* CsK2Au3Sb2 in R-3m, interstitial Li: a hydrogen-like model (on r2SCAN+rVV10's band mass) (remark: a hydrogen-like estimate) donor ionisation energy (EC − ED) 0.02 eV, ionisation energy of the defect's deepest level with respect to the closer band edge 0.02 eV
* Ga2MgN4Sn in I-42m: HSE06 calculated E_gap 2.40 eV
* Ag2CdGeTe2S2 in C2: HSE06 calculated smallest valence-to-conduction band separation at the same k-point 1.11 eV, calculated band gap including spin-orbit coupling 1.01 eV
* WO3 in Pnma: HSE06 calculated E_gap 3.00 eV [experimental value: WO3 (monoclinic, P21/c): band gap = 2.8 eV]
* BCo2GdNi2 in Cmmm: r2SCAN V/N 12.4 Å3/atom
* Cl40SnTl24Zn7 in Cm, spin polarization neglected: HSEsol formation energy from the elements -1.13 eV atom⁻¹
* PrUTe6 in Amm2: r2SCAN+rVV10 (remark: 4f moments left out) net magnetization 0.00 Bohr magnetons per atom
* Na2CO3 in C2/m: r2SCAN crystallographic density Dx 2.61 g/cc, energy above the lowest-energy combination of other phases -234 meV/atom, atomisation energy per atom 4.92 eV atom⁻¹ [experimental value: density = 2510 kg/m³ (323 to 373 K), cohesive energy = 2809.5 kJ/mol (enthalpy of atomisation at 298 K)]
* KIn5S8 in C2/m: r2SCAN shear elastic modulus 19 GPa, elastic modulus 49 GPa
* Ti2AlN in P63/mmc, (10-10) surface: the study of adsorption in HSE06 (starting from r2SCAN's structures) adsorption energy E_ads of H at the HSE06 level -0.87 eV
* AlGa2P3 in I-4m2: r2SCAN formation energy from the elements -0.60 eV atom⁻¹
* Ti8C3N4 in C2/m, neutral N vacancy: r2SCAN vacancy-induced Δμ_tot 0.00 μB
* AuTe4Y5 in I4/m, (310) surface plane: r2SCAN+rVV10 surface energy σ 0.75 J/m^2
* Sr3AlAs3 in Cmce: r2SCAN V/N 28.8 Å3/atom [experimental value: volume = 28.48 Å³/atom (200 K, diffraction)]
* HoO9Ta3 in P2_1/m, gap: HSE06, wavelength: 589, thickness: 500: r2SCAN (remark: 4f levels left out) calculated Kane parameter Ep for the transition across the lowest direct bandgap 1.23 eV
* BaMg2O3 in P-3m1: the study of doping limits (r2SCAN, against HSE06's band edges) n-type doping limit below the CBM 0.70 eV, p-type pinning level E_pin − E_VBM 0.54 eV
* HfSe4Te in Cmc2_1: HSE06 calculated E_gap 0.69 eV
* ClFRb in I4/mmm: HSE06 calculated E_gap 4.59 eV
* CN3Ti4 in R-3m: PBEsol V/N 9.4 Å3/atom
* CuO6Ru2 in P321, V_O⁰: r2SCAN vacancy-induced Δμ_tot -1.81 μB
* Cd2O7V2 in Fd-3m: HSE06 calculated smallest valence-to-conduction band separation at the same k-point 2.73 eV, calculated band gap including spin-orbit coupling 2.40 eV
* BeCdGe2As4 in I-4: r2SCAN crystallographic density Dx 5.24 g/cc, energy above the lowest-energy combination of other phases 39 meV/atom, atomisation energy per atom 3.17 eV atom⁻¹
* AgAsO6Te in P312: r2SCAN formation energy from the elements -0.99 eV atom⁻¹
* Nd5O12Ta2 in C2/m: r2SCAN (remark: 4f moments left out) net magnetization 0.00 Bohr magnetons per atom
* AlO2Rb in Fd-3m, (111) surface plane: HSE06, as a correction to r2SCAN+rVV10 HSE06 ionisation potential (IP) 5.51 eV, electron affinity χ of the lowest-energy surface calculated with HSE06 0.37 eV
* alpha-CTa2 in P-3m1, (01-13) surface plane: r2SCAN work function 4.07 eV
* Hg3BeSe4 in I-42m: r2SCAN+rVV10 hole effective mass in the lightest direction 0.55 m_0, effective hole mass mh* along the direction of largest mass 0.59 m_0, absolute VBM offset between spin channels 0.00 eV, separation ΔE between the top valence band and the next lower band at the hole band edge 0.00 eV
* AgGaSe4Zn2 in I-42m: the study of doping limits (r2SCAN+rVV10, against HSE06's band edges) n-type doping limit below the CBM 0.58 eV, p-type pinning level E_pin − E_VBM 0.42 eV
* I2Se2V in C2/m: r2SCAN+D4 maximum on-site magnetic moment 1.32 μB, saturation magnetization 0.00 T, energy change from FM to the most stable non-FM ordering -42 meV per magnetic atom
* FeMn7 in Im-3m: r2SCAN calculated E_gap 0.00 eV
* Pb2S8Zr3 in C2/m, (100) surface plane: r2SCAN surface energy σ 0.18 J/m^2
* Ruddlesden-Popper Ba2ZrO4 in I4/mmm: an optimally tuned hybrid with spin-orbit coupling calculated E_gap 5.23 eV